* intermetallic AgAl (Fd-3m): EAM (force field) volume per atom 16.6 Å^3/atom [expt.: AgAl (R-3m): volume = 17.18 Å³/atom (diffraction)]
* intermetallic Sr2Rh (Fm-3m): SevenNet-l3i5 (machine-learned potential) volume per atom 33.2 Å^3/atom
* intermetallic NbRu2NiAl2 (Amm2): PET-OMat-S (machine-learned potential) volume per atom 14.1 Å^3/atom
* PdSn2 (Fm-3m): r2SCAN meta-GGA volume per atom 22.9 Å^3/atom [expt.: PdSn2 (I41/acd): volume = 21.37 Å³/atom (diffraction)]
* MgSe (I-43m): DFT (PBEsol) volume per atom 33.0 Å^3/atom
* B5N4P (I-4m2): GFN1-xTB (tight binding) volume per atom 7.0 Å^3/atom
* Pb2SeTe (P4/nmm): DFT (PBEsol) volume per atom 31.0 Å^3/atom
* CuIn (P4/mmm): BEEF-vdW volume per atom 18.5 Å^3/atom